First-principles data

We ran DFT-PBEsol on SrZrO₃ [Pnma, orthorhombic] (+1.5% uniaxial strain along [010], other dimensions held) and found that its me* is 0.64 mₑ.
We ran DFT-PBEsol on Nb₂O₅ [Pmmn, orthorhombic] and found that its average volume per atom is 13.9 Å³/atom. In experiments on Nb2O5 (C2/c), the volume is 11.91 Å³/atom (diffraction).
We ran DFT-PBE on rock-salt TiC [Fm-3m] (remark: without LO-TO splitting) and found that its ω_max(Γ) is 514 1/cm.
When LiCaPbNbO₆ [F4̄3m, cubic] is calculated with MACE-MPA-0 (machine-learned potential), the lowest Γ-point phonon frequency excluding acoustic modes (imaginary reported as negative) is -246.0 1/cm.
We ran rev-vdW-DF2 on ordered Mg₀.₅Cd₀.₅SnO₂ [Pm, monoclinic] and found that its length of lattice vector a is 5.079 Å, its unit-cell parameter b is 3.554 Å, its lattice parameter c is 7.652 Å, its mass per unit volume is 5.408 g/cc, its mean nearest-neighbor separation is 2.087 Å and its lattice angle β of the conventional cell is 103.1 deg.
When LaYAl2O6 [R32] (-2.4% biaxial strain in the (0001) plane) is calculated with PBE0@PBE, the computed band-gap energy is 7.15 eV.
We ran DFT-r2SCAN on ordered HfSSe₀.₅Te₀.₅ [P3m1, trigonal] and found that its electronic density of states near the Fermi level (within about 0.2 eV) is 0.360 states/eV per atom.
We ran DFT-PBE on ordered Hf₀.₅Zr₀.₅SiO₄ [I4̄m2, tetragonal] and found that its computed lowest direct bandgap is 4.995 eV.
When ordered Ge₁.₅Si₁.₅N₄ [C2, monoclinic] is calculated with DFT-PBEsol, the me* is 0.37 mₑ.
When TiCl4 [P2/c] (on the lattice of HfCl4) is calculated with r2SCAN+D3(BJ), the mean nearest-neighbor separation is 2.265 Å and the average Ti-site bond length (6 nearest neighbors) is 2.378 Å.
We ran r2SCAN+D3(BJ) on TiSnTaS₆ [P3m1, trigonal] (+1% biaxial strain in the (0001) plane) and found that its εzz (z normal to the (0001) plane) is -0.540 %.
We ran MACE-MPA-0 (machine-learned potential) on Ti₃Sn [Cmcm, orthorhombic] (+2% biaxial strain in the (010) plane, other dimensions held) and found that its E_strained − E_unstrained is 10.59 meV atom⁻¹ and its mean in-plane stress σ∥ (positive = tensile) is 4.388 GPa.
When ZnSiSb₂ [P3m1, trigonal] is calculated with DFT (LDA) (remark: doubtful: it includes the strain energy of another functional's geometry), the ΔHf is 0.16 eV/atom.
When ordered NiGe₀.₁₂₅Si₀.₈₇₅ [Cm, monoclinic] (-1.5% biaxial strain in the (001) plane, other dimensions held) is calculated with DFT-PBEsol, the electronic density of states near the Fermi level (within about 0.4 eV) is 0.265 states/eV per atom and the mean in-plane stress σ∥ (positive = tensile) is -6.570 GPa.
We ran PBE+U on EuOs2Ga10 [Cmcm] and found that its average volume per atom is 17.3 Å³/atom.
We ran PET-MAD-S 1.6 (machine-learned potential) on LiGaAsCl [I2₁2₁2₁, orthorhombic] (at 1.5 GPa) and found that its average volume per atom is 21.7 Å³/atom.
We ran DFT-PBEsol on CsKTe [F4̄3m, cubic] (on the lattice of CsKSe) and found that its lowest Γ-point phonon frequency excluding acoustic modes (imaginary reported as negative) is 99.45 1/cm and its average ε∞ is 3.854.
When TiPdSi₂ [Pmn2₁, orthorhombic] (-1.5% biaxial strain in the (001) plane) is calculated with DFT-PBE, the electronic density of states near the Fermi level (within about 0.2 eV) is 0.417 states/eV per atom, the E_strained − E_unstrained is 5.194 meV atom⁻¹ and the mean in-plane stress σ∥ (positive = tensile) is -3.931 GPa.
We ran PET-OMat-S (machine-learned potential) on HfV2C2Si [P3m1] (-3.6% biaxial strain in the (0001) plane) and found that its average volume per atom is 11.6 Å³/atom.
We ran GFN1-xTB (tight binding) on ordered Si₀.₅Ge₀.₅ [P3̄m1, trigonal] (+0.8% biaxial strain in the (11-20) plane) and found that its E_strained − E_unstrained is 1.352 meV atom⁻¹ and its mean in-plane stress σ∥ (positive = tensile) is 1.190 GPa.
When La₄Ni₃Sn₈ [Pmm2, orthorhombic] is calculated with DFT-PBE, the total magnetic moment per atom is 0.00 μB per atom.
We ran DFT-PBE on VSi₂ [Cmcm, orthorhombic] (on the lattice of TiSi2) and found that its electronic density of states near the Fermi level (within about 0.2 eV) is 0.609 states/eV per atom.
We ran DFT-PBE on Ga₂AlN₃ [P3m1, trigonal] (P3m1 order with 17% unlike pairs) (remark: doubtful: it includes the strain energy of another functional's geometry) and found that its energy relative to the P3m1 ordering with 33% unlike pairs is -0.850 meV atom⁻¹.
We ran PBE+D3(BJ) on Cs₂SnPbCl₃Br₃ [Pm, monoclinic] (at 4.5 GPa) and found that its average volume per atom is 30.4 Å³/atom.
When B₃AlP₄ [Cm, monoclinic] is calculated with r2SCAN+D3(BJ), the me* is 0.35 mₑ.
When Li₆NBr₃ [I4/m, tetragonal] (started as I4/m) is calculated with HSE06@PBE, the computed lowest direct bandgap is 3.502 eV.
When Ba₂BiTaO₆ [R3̄, rhombohedral] is calculated with DFT-PBEsol, the energy relative to the Amm2 phase is -121.8 meV atom⁻¹.
When zincblende InP is calculated with MACE-MPA-0 (machine-learned potential) (remark: without LO-TO splitting), the ω_max(Γ) is 282 1/cm. Experiment gives it a highest zone-centre phonon of 306.9 cm⁻¹ (zinc blende (B3), confocal micro-Raman).
When GeSe₂ [P3̄m1, trigonal] is calculated with rev-vdW-DF2 (remark: without LO-TO splitting), the ω_max(Γ) is 262 1/cm.
We ran DFT-PBE on Co₂Si [P6₃/mmc, hexagonal] and found that its mass per unit volume is 7.576 g/cc, its mean nearest-neighbor separation is 2.311 Å, its length of lattice vector a is 3.887 Å, its lattice parameter c is 4.890 Å and its average first-shell bond length around the Co site is 2.488 Å. In experiments on Co2Si (α (orthorhombic), Pnma), the density is 7.42 g/cm³.
When CuCdGe2O6 [R3] is calculated with DFT (LDA) (remark: doubtful: the run may have ended in a false, metastable or unconverged electronic or spin state), the ΔHf is -1.56 eV/atom.
When rocksalt VC [Fm3̄m, cubic] (at 20 GPa) is calculated with DFT (LDA) (remark: without LO-TO splitting), the ω_max(Γ) is 635 1/cm.